First-principles data

LDA run on Y6InAlN8 in C2/m finished: mass density = 6.259 g/cc, nearest-neighbor distance averaged over all atoms = 2.309 Å, lattice parameter a = 21.52 Å, b = 3.358 Å, lattice parameter c = 5.802 Å, angle between the a and c axes of the conventional cell = 94.89 deg
GGA-PBEsol run on Ga2O3 in P3121 finished: mass density = 4.681 g/cc, nearest-neighbor distance averaged over all atoms = 1.811 Å, lattice parameter a = 5.179 Å, lattice parameter c = 8.589 Å, average distance from the Ga site to its 3 nearest neighbors = 1.838 Å; vs expt.: Ga2O3 (α, R-3c): density 6.48 g/cm³ (293 K)
GGA-PBEsol run on RbLiNb₂O₆ in No. 155 finished: mass density = 5.050 g/cc, nearest-neighbor distance averaged over all atoms = 2.101 Å, lattice parameter a = 5.554 Å, lattice parameter c = 13.82 Å, average distance from the Rb site to its 12 nearest neighbors = 2.804 Å
GGA-PBE run on TiYAl₂O₆ in No. 164 finished: mass density = 4.306 g/cc, nearest-neighbor distance averaged over all atoms = 1.935 Å, lattice parameter a = 3.311 Å, lattice parameter c = 11.65 Å, average distance from the Ti site to its 6 nearest neighbors = 2.136 Å
r2SCAN+D3(BJ) run on Mo2Se3Te in P-6m2, P3m1 order with 15% unlike pairs finished: mass density = 7.124 g/cc, nearest-neighbor distance averaged over all atoms = 2.562 Å, lattice parameter a = 3.358 Å, lattice parameter c = 26.56 Å
PBE+D3(BJ) run on InGaO₂ in No. 99 finished: mass density = 5.891 g/cc, nearest-neighbor distance averaged over all atoms = 2.055 Å, lattice parameter a = 3.704 Å
GGA-PBEsol run on CdTe finished: mass density = 5.799 g/cc, nearest-neighbor distance averaged over all atoms = 2.816 Å, lattice parameter a = 6.502 Å, average distance from the Te site to its 4 nearest neighbors = 2.816 Å; vs expt.: density 5.87 g/cm³ (zincblende), a = 6.481 Å
GGA-PBEsol run on AuInS₃ in No. 15 finished: mass density = 6.312 g/cc, nearest-neighbor distance averaged over all atoms = 2.397 Å, lattice parameter a = 5.350 Å, b = 11.78 Å, lattice parameter c = 7.205 Å, angle between the a and c axes of the conventional cell = 108.9 deg
r²SCAN run on cubic double perovskite Ba₂BiSbO₆, -1.2% isotropic strain within the (001) plane finished: mass density = 7.502 g/cc, nearest-neighbor distance averaged over all atoms = 2.214 Å, minimum distance from O to its nearest neighbors = 1.974 Å, maximum first-shell O–neighbour separation r_max = 2.002 Å, lattice strain Δd/d_0 of the (001) planes = 0.679 %
GGA-PBE run on CdZnS₂ in No. 160 finished: mass density = 4.356 g/cc, nearest-neighbor distance averaged over all atoms = 2.409 Å, lattice parameter a = 4.010 Å, lattice parameter c = 19.86 Å, average distance from the Zn site to its 4 nearest neighbors = 2.404 Å
GGA-PBE run on LuScN₂ in No. 12 finished: mass density = 8.235 g/cc, nearest-neighbor distance averaged over all atoms = 2.287 Å, lattice parameter a = 10.88 Å, b = 3.282 Å, lattice parameter c = 5.687 Å, angle between the a and c axes of the conventional cell = 100.0 deg
GGA-PBE run on CaSnS3 in R3m finished: mass density = 3.647 g/cc, nearest-neighbor distance averaged over all atoms = 2.677 Å, lattice parameter a = 3.957 Å, lattice parameter c = 25.69 Å, average distance from the Ca site to its 6 nearest neighbors = 2.868 Å